formula, space group, method, volume [Å³ per atom], measured
Sc5Ir4Au, P4/mmm, r²SCAN, 17, -
tetragonal NbPd12In3, P4/mmm, r²SCAN, 16, -
CrTi4Se8, C2/m, r²SCAN, 21, -
orthorhombic TaGe, Immm, r²SCAN, 17, -
LiH2SeI, Pmma, r2SCAN+rVV10, 21, -
tetragonal Rb3Ca2Cl2F5, I4/mmm, r²SCAN, 22, -
BaPdZn, P213, r²SCAN, 27, -
monoclinic Ta3VMo, C2/m, r²SCAN, 17, -
triclinic C6H7NS, P-1, r2SCAN+rVV10, 10, "volume 10.56 Å³/atom (293 K, diffraction)"
monoclinic NbF5, C2/m, r2SCAN+rVV10, 13, volume 14.72 Å³/atom (diffraction)
monoclinic Cu2CoTeO6, C2/c, r2SCAN+U, 11, -
hexagonal CaZnGa, P63/mmc, r²SCAN, 21, -